Calculated properties

Formula; Space group; measured; Functional; Shear modulus μ [GPa]; E [GPa]
ZnAlAsS; No. 160; -; r2SCAN+rVV10; 40; 102
Pt2Ge3; No. 62; -; DFT-r2SCAN; 64; 165
Bi3ScMo2O12; No. 15; -; DFT-r2SCAN; 38; 95
potassium aurate(III); No. 47; -; r2SCAN+rVV10; 28; 73
LuCo3Be2; P6/mmm; -; DFT-PBEsol; 65; 170
V3N2; No. 31; -; DFT-r2SCAN; 169; 405
Y2Zr2N3; No. 166; -; DFT-PBEsol; 57; 151
perovskite LaPdO3; -; -; r2SCAN+rVV10; 33; 93
KBaGdMo3O12; No. 5; -; r2SCAN+U; 29; 75
RbPd3O6; No. 12; -; DFT-r2SCAN; 25; 64
SrV10O15; No. 64; -; r2SCAN+U; 85; 219
B2 YRh; Pm-3m; -; DFT-r2SCAN; 36; 99
FeCo7; No. 225; -; DFT-r2SCAN; 93; 243
Rb2Bi4Se7; No. 11; -; r2SCAN+rVV10; 18; 46
nisbite (nickel diantimonide); -; -; DFT-r2SCAN; 49; 125
Ca3AuGe3; C2/m; -; DFT-r2SCAN; 40; 97
LaFe2Ge2; I4/mmm; -; DFT-r2SCAN; 46; 120
orthorhombic molybdenum hemicarbide; -; shear modulus = 139 GPa (ultrasonic pulse-echo), Young's modulus = 351 GPa (ultrasonic pulse-echo); DFT-r2SCAN; 156; 400
MgNbPd6; No. 123; -; DFT-r2SCAN; 73; 193
NaBi2FeO6; R3; -; r2SCAN+U; 54; 141
Sn3Sb4; R-3m; -; r2SCAN+rVV10; 30; 73
GaV3O9; No. 15; -; r2SCAN+U; 30; 74
Mo2Ga2C; No. 194; -; DFT-r2SCAN; 94; 237
Zr4GaGe7; No. 25; -; DFT-r2SCAN; 83; 201
GaTi8N4; No. 87; -; DFT-r2SCAN; 74; 196
Mn2V3O8; No. 212; -; r2SCAN+U; 42; 114
YZn12; I4/mmm; -; DFT-r2SCAN; 61.3; 151
yttrium oxytelluride; No. 139; -; DFT-r2SCAN; 43; 109
C14 HfCr2; -; -; DFT-r2SCAN; 57; 147
Sc3AlB4; No. 47; -; DFT-PBEsol; 139; 319
Ca3Zn; No. 63; -; DFT-PBEsol; 9; 23
Ag2CdSiS4; No. 121; -; r2SCAN+rVV10; 15; 43